Computed values

Crystal; Space group; System; Method; Remark; Result; measured
Ti2AlN; P63/mmc; -; BLYP; -; cell volume per atom 13.7 Å³ per atom; -
alpha-TeO2; P41212; -; DFT-PBEsol; -; ΔH_f -1.06 eV per atom; formation enthalpy -322.4 kJ/mol (298 K)
inverse spinel nickel ferrite; Imma, #74; -; r2SCAN0; -; cell volume per atom 10.2 Å³ per atom; -
beta-pyrochlore CsOs₂O₆; -; -; vdW-DF3-opt2; -; ΔH_f -1.41 eV per atom; -
HfPtSn; F-43m, #216; -; PBE+D3; -; cell volume per atom 21.1 Å³ per atom; volume 20.94 Å³/atom (diffraction)
tungsten; Im-3m, #229; -; revPBE; -; "isotropic shear modulus 148 GPa; aggregate Young's modulus 382 GPa; Poisson's ratio (polycrystalline average) 0.287; second-order elastic constant C11 510 GPa; second-order elastic constant C12 192 GPa; second-order elastic constant C13 192 GPa"; shear modulus 150 GPa (approximate), Young's modulus 407 GPa (bcc, 293 K), Poisson's ratio 0.27 (polycrystal, 298 K), C11 500 GPa (single crystal, 298 K), C12 199 GPa (single crystal, 298 K)
NiNb2O6; Pbcn; -; HSE06+D3; D3 may have made this false; local spin moment on Ni 1.71 μ_B; -
fluorite-type cobalt disilicide; -; -; revPBE; -; a 5.382 Å; a = 5.365 Å (cubic)
α-VIr; -; -; revTPSS; -; ΔH_f -0.52 eV per atom; -
chalcopyrite ZnSnP2; I-42d; -; RPBE; -; static relative permittivity 15.0; static permittivity 10 (chalcopyrite, 300 K)
gillespite I (BaFeSi₄O₁₀); -; -; rev-vdW-DF2; in its own antiferromagnetic order; net magnetic moment μ 0.00 μB/atom; -
hexavanadium tridecaoxide; C2/m, #12; -; BLYP; -; cell volume per atom 12.0 Å³ per atom; volume 11.49 Å³/atom (diffraction)
LiSrBO₃; P2₁/c, #14; r2SCAN-optimized structure; an optimally tuned hybrid with spin-orbit coupling; -; calculated energy gap 7.98 eV; LiSrBO3 (P21/c): optical gap 5.81 eV (powder, sol-gel phosphor host, Gd-doped samples studied, diffuse reflectance)
α-dysprosium(III) sulfide; -; r2SCAN-optimized structure; PBEsol with ACBN0's U's; 4f levels left out; calculated energy gap 1.63 eV; band gap 1.77 eV (orthorhombic)
zirconium silicon sulfide; P4/nmm, #129; -; r2SCAN-L; the same as without the splitting, since it is a metal in r²SCAN-L; highest Γ phonon frequency (with NAC) 343 1/cm; -
marcasite-type ruthenium diantimonide; -; -; optB86b-vdW; -; "a 5.989 Å; unit-cell parameter b 6.718 Å; lattice constant c 3.207 Å"; a = 5.951, b = 6.674, c = 3.179 Å (X-ray diffraction, on the paper's own axes)